Simulation summary

| crystal | space group | system | theory | calculated band gap [eV] | lab value |
|---|---|---|---|---|---|
| YNb2O6 | C2/m | - | PBEsol+DMFT | 0.0 | - |
| Ba4PdAu | C2/c | (001) surface, 12.7 Å film | r2SCAN meta-GGA | 0.0 | - |
| Ca2GaSi | Amm2 | (010) surface, 13.2 Å film | GGA-PBEsol | 0.0 | - |
| YIrSn | Pnma | (001) surface, 11.9 Å film | HSE12s | 0.0 | - |
| YMnFeGe2 | I-4m2 | - | HSE06 hybrid DFT | 0.0 | - |
| Sr5Ca2 | C2/c | - | r2SCAN meta-GGA | 0.0 | - |
| BaAs2Te2Se6 | P-1 | (110) surface, 13.0 Å film | HSE06 hybrid DFT | 1.5 | - |
| WC-type ruthenium monoboride | - | (11-20) surface, 8.5 Å film | r2SCAN meta-GGA | 0.0 | - |
| Sc6Bi2Se11S | Pm | - | r²SCANh | 2.1 | - |
| AlGaSSe2 | Cc | - | WC | 1.6 | - |
| Pd4Au | Immm | (001) surface, 20.8 Å film | HSE06 hybrid DFT | 0.0 | - |
| Fe2Pt5Ni3 | C2/m | - | PBEsol+DMFT | 0.0 | - |
| Ti2Nb3N5 | I4/mmm | (110) surface, 4.3 Å film | HSE06 hybrid DFT | 0.0 | - |
| Ti2ZrNi4Si4 | Immm | - | r²SCAN+rVV10 | 0.0 | - |
| molybdenum phosphide | I4_1md | (110) surface, 6.8 Å film | HSE06 hybrid DFT | 0.0 | bulk MoP (P-6m2): band gap 0 eV (a metal, no gap) |
| aluminum vanadate | Cmcm | - | HSE06 hybrid DFT | 4.8 | - |
| Nb2Ru3Al | P4/mmm | (110) surface, 8.7 Å film | BEEF-vdW | 0.0 | - |
| LuPdAl | P-62m | - | GGA-PBEsol | 0.0 | - |
| Ru4CuAl5 | - | (110) film, about 9 Å thick ({310} on the underlying cubic axes), with Ni for the outermost Ru | r2SCAN meta-GGA | 0.0 | - |
| W2MoCrN4 | P-6m2 | (11-20) surface, 7.0 Å film | r²SCAN+rVV10 | 0.0 | - |
| Ta2NbP | - | (010)-oriented film, about 14 Å thick (on the ordered crystal's own axes) | HSE06 hybrid DFT | 0.0 | - |
| Nb2CSe2 | R-3m | - | HSE06+D3(BJ) | 0.0 | - |
| ScMoO4F | C2/m | (001) surface, 14.8 Å film | HSE06 hybrid DFT | 5.4 | - |
| TaPd2 | Immm | (010) surface, 3.8 Å film | HSE06 hybrid DFT | 0.0 | - |